DFT results

compound & space group & system & experiment & functional & remark & result \\
\hline
BaY & Pmmn & - & - & r2SCAN & - & volume 42.5 Å³ per atom \\
MgZnO$_{2}$ & R3m & pressure: 5 GPa & MgZnO2 (alloy, P63mc): band gap 4.5 eV (film) & DD-RSH-CAM & - & computed minimum direct energy gap 5.183 eV \\
PbGe$_{7}$ & I$\bar{4}$2m & - & - & GFN1-xTB (tight binding) & - & single-crystal elastic constant C33 93.67 GPa; single-crystal elastic constant C44 34.65 GPa; Voigt-Reuss-Hill Poisson ratio ν$_{VRH}$ 0.306; polycrystalline longitudinal elastic wave velocity v$_{l}$ 4.266 km/s; transverse wave speed c$_{T}$ in a polycrystalline solid 2.255 km/s; θ$_{D}$^el 253.0 K \\
CuGeP$_{2}$ & I$\bar{4}$2d & (001) biaxial strain, ε$_{∥}$ = +2%, ε$_{⊥}$ = 0 & - & HSE06 & without LO-TO splitting & ω$_{max}$(Γ) 353 cm^-1 \\